{"compound": "CrTaC2", "space_group": "R-3m", "system": "no spin", "method": "PBEsol", "cell volume per atom [Å3/atom]": 9.6}
{"compound": "KLaO6Ti2", "space_group": "Amm2, No. 38", "system": "under 4 GPa", "method": "SevenNet-0+D3(BJ) (machine-learned potential)", "cell volume per atom [Å3/atom]": 11.7}
{"compound": "Mg3ZnO4", "space_group": "Pm-3m", "system": "+1.2% uniaxial strain along [111]", "method": "LDA+U", "cell volume per atom [Å3/atom]": 9.2}
{"compound": "BiIn3SeTe5", "space_group": "Cm", "method": "r²SCAN+D3(BJ)-ATM", "cell volume per atom [Å3/atom]": 30.9}
{"compound": "beta-lithium aluminide", "space_group": "Fd-3m, No. 227", "system": "uniaxial strain ∥ [001]: +2%", "method": "PET-OMAD-S (machine-learned potential)", "cell volume per atom [Å3/atom]": 15.9}
{"compound": "ordered Cs0.5Rb0.5TlBr0.5Cl2.5", "space_group": "Imm2, No. 44", "method": "PET-OMat-S+D3(BJ) (machine-learned potential)", "cell volume per atom [Å3/atom]": 35.5}
{"compound": "Cd2Se2SnTe", "space_group": "P3m1, No. 156", "system": "under 1.5 GPa", "method": "LDA", "cell volume per atom [Å3/atom]": 24.1}
{"compound": "ordered Sn0.4Si0.6C", "space_group": "R3m, No. 160", "system": "under biaxial strain of +3% in the (10-10) plane", "method": "PBEsol", "cell volume per atom [Å3/atom]": 13.1}
{"compound": "CsCl-type cobalt aluminide", "system": "under 15 GPa", "method": "SevenNet-0 (machine-learned potential)", "cell volume per atom [Å3/atom]": 10.9}
{"compound": "BiNa6P", "space_group": "R-3m, No. 166", "system": "under biaxial strain of +2.4% in the (0001) plane", "method": "SevenNet-0 (machine-learned potential)", "cell volume per atom [Å3/atom]": 26.3}
{"compound": "zinc tin nitride", "space_group": "P-6m2, No. 187", "method": "PBEsol", "cell volume per atom [Å3/atom]": 12.8}
{"compound": "BaNb2O11Ta2", "space_group": "R-3m, No. 166", "method": "PET-OMat-S+D3(BJ) (machine-learned potential)", "cell volume per atom [Å3/atom]": 17.1}
{"compound": "ordered PtS0.25SeTe0.75", "space_group": "Cm, No. 8", "system": "under biaxial strain of +3.6% in the (001) plane", "method": "r²SCAN+D3(BJ)", "cell volume per atom [Å3/atom]": 23.5}
{"compound": "wurtzite gallium(III) phosphide", "space_group": "P63mc, No. 186", "system": "under biaxial strain of +1% in the (0001) plane", "method": "PET-OMat-S (machine-learned potential)", "cell volume per atom [Å3/atom]": 21.3, "observed": "unstrained GaP (F-43m): volume = 20.24 Å³/atom (diffraction)"}
{"compound": "ruthenium metal", "system": "under 2 GPa", "method": "WC", "cell volume per atom [Å3/atom]": 13.4, "observed": "Ru (P63/mmc) at ambient pressure: volume = 13.55 Å³/atom (diffraction)"}
{"compound": "FeB-type titanium monosilicide", "method": "PET-OMat-S (machine-learned potential)", "cell volume per atom [Å3/atom]": 14.9}
{"compound": "AlBiO3", "space_group": "Pmm2, No. 25", "system": "under 3 GPa", "method": "WC", "remark": "doubtful", "cell volume per atom [Å3/atom]": 11.6}
{"compound": "HfP2S6", "space_group": "Fdd2, No. 43", "system": "under biaxial strain of +1% in the (001) plane", "method": "r²SCAN", "cell volume per atom [Å3/atom]": 27.9}
{"compound": "Pb2CuTeO6", "space_group": "I4/m", "system": "-1% biaxial strain in the (001) plane", "method": "SevenNet-l3i5 (machine-learned potential)", "cell volume per atom [Å3/atom]": 13.2}
{"compound": "ZnTe", "space_group": "F-43m", "method": "MACE-MPA-0 (machine-learned potential)", "cell volume per atom [Å3/atom]": 29.9, "observed": "volume = 28.22 Å³/atom (diffraction)"}
{"compound": "CN2Ta3", "space_group": "Amm2, No. 38", "system": "under biaxial strain of +1% in the (010) plane", "method": "PBE", "cell volume per atom [Å3/atom]": 11.8}
{"compound": "simple cubic silicon", "system": "under biaxial strain of +2% in the (111) plane", "method": "LDA", "cell volume per atom [Å3/atom]": 15.9, "observed": "unstrained Si (Fd-3m): volume = 20.02 Å³/atom (298 K, diffraction)"}
{"compound": "ordered Mg0.5Zn0.5Sc2Se4", "space_group": "F-43m, No. 216", "method": "MACE-MPA-0 (machine-learned potential)", "cell volume per atom [Å3/atom]": 24.9}
{"compound": "ordered InTe0.5S0.5", "space_group": "P4/mmm, No. 123", "method": "PBE", "cell volume per atom [Å3/atom]": 25.3}
{"compound": "AlCu2Sb", "space_group": "Pmn21, No. 31", "system": "uniaxial strain ∥ [001]: -1.5%", "method": "PET-OMat-S (machine-learned potential)", "cell volume per atom [Å3/atom]": 16.9}
{"compound": "ZrTaCu2", "space_group": "P4mm", "system": "+3% biaxial strain in the (001) plane", "method": "EAM (force field)", "cell volume per atom [Å3/atom]": 15.7}
{"compound": "BInPSb", "space_group": "Pmm2, No. 25", "method": "PBE", "cell volume per atom [Å3/atom]": 22.0}
{"compound": "NaCl-type tin(II) telluride", "method": "r²SCAN", "cell volume per atom [Å3/atom]": 32.1, "observed": "volume = 31.11 Å³/atom (diffraction)"}
{"compound": "ordered GaAs0.5Sb0.5", "space_group": "P3m1, No. 156", "method": "PBE", "cell volume per atom [Å3/atom]": 26.9}
{"compound": "Ba2Fe3LaO9", "space_group": "P-3m1, No. 164", "system": "uniaxial strain ∥ [11-20]: -2%", "method": "LDA", "cell volume per atom [Å3/atom]": 11.1}
{"compound": "Al4NiPt3", "space_group": "R3, No. 146", "system": "under biaxial strain of -0.5% in the (0001) plane", "method": "PBEsol", "cell volume per atom [Å3/atom]": 13.8}
{"compound": "ordered SrHf0.5Ti0.5O3", "space_group": "P4/mmm, No. 123", "method": "MACE-MPA-0+D3(BJ) (machine-learned potential)", "cell volume per atom [Å3/atom]": 13.0}